compound & symmetry & system & experimental value & method & remark & result \\
\hline
GaAl₃N₄ & P3m1, trigonal & Ge_Ga, 1 out of 4 & - & DFT-LDA & doubtful: it includes the strain energy of another functional's geometry & substitution energy E_sub 2.59 eV \\
Ga₆PAs₅ & P3m1, trigonal & In_Ga (site 1 of 6), 1 out of 18 & - & r2SCAN meta-GGA & - & lattice parameter a 3.985 Å; lattice parameter c 19.72 Å; mean distance between the dopant and its 4 nearest neighbours 2.571 Å; change in average atomic volume 1.210 % \\
RhNi4 & Immm & - & - & DFT (PBE) & - & density of states within about 0.4 eV of the Fermi energy 1.485 states/eV per atom; spin polarisation of the electronic states near the Fermi level -42.91 %; maximum site-projected spin moment 0.727 μ_B \\
TiSe & Pnma & - & volume 17.56 Å³/atom (diffraction) & PET-OMAD-S (machine-learned potential) & - & volume 16.8 Å^3/atom \\